Calculated properties

MgNi2O3 (Fm-3m, no. 225) by HSE06 hybrid DFT => volume per atom 9.2 A^3/atom
3R-silver gallium oxide by r2SCAN meta-GGA => volume per atom 12.0 A^3/atom [measured: AgGaO2 (Pna21): volume = 13.59 Å³/atom (293 K, diffraction)]
MoO2 (Pnma) by r2SCAN meta-GGA => volume per atom 10.8 A^3/atom [measured: MoO2 (P21/c): volume = 10.83 Å³/atom (diffraction)]
Ba2Co6Gd2ISi6 (I4/mmm, no. 139) by r2SCAN meta-GGA => volume per atom 18.5 A^3/atom